Computed values

With MACE-MPA-0 (machine-learned potential), we obtain for trigonal Al3CuLa2 in P3m1 a bulk modulus of 52 GPa.

With PET-MAD-S 1.6+D3(BJ) (machine-learned potential), we obtain for orthorhombic ordered SrS0.25Se0.75 in Pmmm a bulk modulus of 48 GPa.

Calculations on tetragonal CuRu4MoNb2 in P4/mmm with MACE-MPA-0 (machine-learned potential) (remark: doubtful: it relaxed to a cell whose proportions differ from the given one's by over 8%) yield a bulk modulus of 270 GPa.

Calculations on rhombohedral MoV2HfO6 in R3 with PET-OMat-S (machine-learned potential) yield a bulk modulus of 170 GPa.

Calculations on trigonal ordered K0.5Li0.5BeAs in P-3m1 with DFT (PBEsol) yield a bulk modulus of 37 GPa.

With PET-OMat-S (machine-learned potential), we obtain for cubic GaIrV6 in Pm-3 a bulk modulus of 195 GPa.

Calculations on cubic TaTl3Te4 in I-43m with DFT (PBEsol) yield a bulk modulus of 22 GPa.

Calculations on rhombohedral BiZn3Ca3P2H3 in R3 with PET-OMat-S (machine-learned potential) yield a bulk modulus of 48 GPa.

With PET-OMat-S (machine-learned potential), we obtain for monoclinic Zn3PCl3 in Pm a bulk modulus of 27 GPa.

Calculations on orthorhombic ordered Mg0.75Hg0.25S in Cmmm with PET-OMat-S (machine-learned potential) yield a bulk modulus of 73 GPa.

With PET-OMAD-S (machine-learned potential), we obtain for rhombohedral ordered Cd0.5Zn0.5S0.75Se0.25 in R3m a bulk modulus of 63 GPa.

When VScO4 (zircon, I41/amd) is measured, the bulk modulus is 178 GPa (300 K, high-pressure powder XRD). Calculations on orthorhombic VScO4 in Cmcm with PET-MAD-S 1.6+D3(BJ) (machine-learned potential) yield a bulk modulus of 89 GPa.

With DFT (PBEsol), we obtain for cubic InScLaMg in F-43m a bulk modulus of 54 GPa.

With DFT (PBEsol), we obtain for rhombohedral PtCo3Si4 in R3 a bulk modulus of 233 GPa.

Calculations on trigonal Zn3Hg2MgTe6 in P3m1 with PET-OMAD-S+D3(BJ) (machine-learned potential) yield a bulk modulus of 47 GPa.

With SevenNet-l3i5 (machine-learned potential), we obtain for monoclinic MoBa3O6 in C2/m a bulk modulus of 87 GPa.